Computed values

Within SevenNet-0 (machine-learned potential), BaIrNiAs2 (I-4m2) (remark: without LO-TO splitting) is found to have an ω_max(Γ) of 211 1/cm. Within DFT (r2SCAN), Ag2InBS4 (I-4) (+1% biaxial strain in the (001) plane) (remark: without LO-TO splitting) is found to have an ω_max(Γ) of 594 1/cm. Within PET-MAD-S 1.6 (machine-learned potential), MgTaAu2 (Pmmm) (remark: without LO-TO splitting) is found to have an ω_max(Γ) of 257 1/cm. TaSrP₂O₈ (C2/m) (-2% biaxial strain in the (001) plane) was studied in DFT (r2SCAN) (remark: without LO-TO splitting), where its ω_max(Γ) equals 1204 1/cm. alpha-B (R-3m) (-1.2% biaxial strain in the (0001) plane) was studied in DFT (r2SCAN) (remark: without LO-TO splitting), where its ω_max(Γ) equals 1206 1/cm. Within DFT (PBEsol), Ni₂ZrMg (P4/mmm) (remark: without LO-TO splitting) is found to have an ω_max(Γ) of 292 1/cm. Within DFT (LDA), 4H-SiC (P63mc) (+3% shear strain between [0001] and [1-100]) (remark: without LO-TO splitting) is found to have an ω_max(Γ) of 918 1/cm. As measured, unstrained SiC (3-layer polytype, F-43m) has a highest zone-centre phonon of 795 cm⁻¹ (Raman). Within DFT (r2SCAN), Ti₃ZrHf₂N₆ (C2/m) (remark: without LO-TO splitting) is found to have an ω_max(Γ) of 551 1/cm. TiN (P6̄m2) was studied in HISS (remark: without LO-TO splitting), where its ω_max(Γ) equals 513 1/cm. InYO2 (P63/mmc) (on the lattice of InBiO2) was studied in DFT (r2SCAN) (remark: without LO-TO splitting), where its ω_max(Γ) equals 503 1/cm. Within DFT (PBEsol), Ba₃P₂ (P3̄m1) (remark: without LO-TO splitting) is found to have an ω_max(Γ) of 197 1/cm. PdTa (P4/nmm) (+1.6% uniaxial strain along [100]) was studied in DFT (r2SCAN) (remark: without LO-TO splitting), where its ω_max(Γ) equals 195 1/cm.